{"formula": "wurtzite GaN", "sg": "P63mc", "case": "Al on Ga's site next to interstitial F, charge +1, atom: Al with 1 F at 1.79 Å and 3 N at 1.85 to 1.87 Å, part of the defect", "xc": "r2SCAN ΔSCF", "remark": "such values missed their lab check, which had only other elements", "core-level Al 2p binding-energy shift (relative to Al on Ga's site at charge 0) [eV]": 1.03, "initial-state part of the Al 2p shift (relative to Al on Ga's site at charge 0) [eV]": 0.99, "final-state (screening) part of the Al 2p shift (relative to Al on Ga's site at charge 0) [eV]": 0.04}
{"formula": "[Hf(OH)4(H2O)2] (solvent: water)", "case": "six-coordinate, distorted octahedral, singlet spin state", "xc": "ωB97M-V/SMD//B3LYP-D4 with no outer waters", "intrinsic atomic orbital charge on Hf [e]": 1.69, "mean intrinsic atomic orbital charge per water ligand [e]": 0.17, "mean intrinsic atomic orbital charge per hydroxide ligand [e]": -0.51, "intrinsic atomic orbital charge on the most positive H [e]": 0.435}
{"formula": "hexagonal Nb3Se4 (niobium selenide)", "sg": "#176", "xc": "r2SCAN", "lattice constant a [Å]": 10.123, "lattice constant c [Å]": 3.476, "observed": "a = 10.007, c = 3.467 Å (diffraction)"}
{"formula": "reaction Ti(OH)3-OTi(OH)3 + HO2⁻ (aq, Ti-O cleavage, anion O-O bond kept, TiO2 cluster model)", "case": "3 additional explicit H₂O, etchant at 1 mol L⁻¹, path starting with binding of the new group at the metal center", "xc": "ωB97M-V/SMD//B3LYP-D4", "remark": "this method missed its lab check; includes the metal's uptake of water; the metal may hold too few waters; forms with a further bridge, which can be much lower, were left out", "electronic energy of the third intermediate relative to the separated reactants (with the bond whole and a new group other than water on the metal) [kJ/mol]": -158.1, "electronic energy of the fourth transition state relative to the separated reactants (H transfer) [kJ/mol]": -110.1, "electronic energy of the fourth intermediate relative to the separated reactants (with the bond whole and a new group other than water on the metal) [kJ/mol]": -148.7, "electronic energy of the fifth transition state relative to the separated reactants (Ti-O breaks) [kJ/mol]": -111.1, "electronic energy of the product complex relative to the separated reactants [kJ/mol]": -123.4}
{"formula": "loss of one H atom from adsorbed CH3CH2C(O)CHCHCHCH to the Rh(111) surface, leaving CH3CHC(O)CHCHCHCH* and H*", "xc": "r2SCAN+rVV10//rev-vdW-DF2", "remark": "the same calculation in rev-vdW-DF2 missed its lab check; the slab's lower magnetic state isn't used", "activation barrier from the adsorbed reactant [eV]": 0.28}
{"formula": "gaseous Pt(MeCp)(CH3)2Cl", "xc": "ωB97X-D3(BJ)", "dipole moment [D]": 5.04}
{"formula": "the gas-phase dissociative electron attachment e⁻ + Fe(CO)3(PH3) → Fe(CO)3⁻ + PH3", "xc": "PBE0-D3(BJ)//ωB97X-D3(BJ)", "remark": "not checked against measurements; a ground state's spin is unsure", "thermochemical threshold energy at 0 K [eV]": -0.36}
{"formula": "zincblende Si0.5Ge0.5", "case": "carbon interstitial, an ordered alloy, charge -1, spin 1/2, about Cs symmetry, nucleus: Ge with 4 Si at 2.42 to 2.51 Å, 3.45 Å from the atom with the most spin", "xc": "r2SCAN on HSE06 geometries", "net spin on the atom (in its Voronoi cell) [electrons]": 0.028}